Within GGA-PBEsol, Ga2ScInN4 (P2/m, no. 10) is found to have a ΔHf of -0.53 eV/atom.
CoAgGe2 (Pmn21, no. 31) was studied in r2SCAN meta-GGA, where its average DOS within approximately ±0.2 eV of the Fermi level equals 0.458 states/eV per atom.
Within PET-OMat-S (machine-learned potential), Sn2CdSeTe2 (P3m1, no. 156) (at the lattice parameters of Sn2GeSeTe2) (remark: without LO-TO splitting) is found to have a highest optical phonon frequency at Γ of 141 1/cm.
RbThCuS3 (Cmcm, no. 63) was studied in SevenNet-0 (machine-learned potential), where its volume per atom equals 26.7 Å3/atom.
Within GGA-PBE, Y2GaAlO6 (P-6m2) is found to have a conduction-band effective mass of 0.45 m0.
In2GaP3 (P3m1) (+1% biaxial strain in the (0001) plane) was studied in GGA-PBE, where its strain energy equals 1.838 meV atom⁻¹ and its mean in-plane stress σ∥ (positive = tensile) equals 1.307 GPa.
Within GGA-PBEsol, PdNiSi2 (Pmn21, no. 31) (-0.5% axial strain in the [001] direction) is found to have a unit cell dimension a of 3.405 Å, a b of 5.362 Å, a lattice constant c of 5.796 Å, a mass per unit volume of 6.945 g/cc, an average nearest-neighbor distance of 2.331 Å and a shortest Pd–X distance (X in the first shell) of 2.329 Å.
Within GGA-PBEsol, scandium orthoaluminate (ScAlO3) (Cm, no. 8) is found to have a bulk modulus K of 130 GPa. In experiments on ScAlO3 (orthorhombic perovskite, Pnma), the bulk modulus is 232 GPa (298 K).
Mg3SeTe2 (Imm2, no. 44) was studied in HSE06@PBE, where its theoretical energy band gap equals 2.91 eV.
NbZr2GeO8 (P-4m2) was studied in GGA-PBEsol, where its volume per atom equals 10.8 Å3/atom.
zinc-blende CdTe (F-43m) (+1.5% biaxial strain in the (001) plane) was studied in PET-OMAD-S (machine-learned potential) (remark: without LO-TO splitting), where its highest optical phonon frequency at Γ equals 142 1/cm. Measurements on unstrained CdTe (F-43m) find a highest zone-centre phonon of 141 cm⁻¹ (Raman scattering).
Rb2CsScF6 (I4/m, no. 87) ((110)-plane biaxial strain: -1.2%) was studied in PET-MAD-S 1.6+D3(BJ) (machine-learned potential), where its volume per atom equals 19.8 Å3/atom.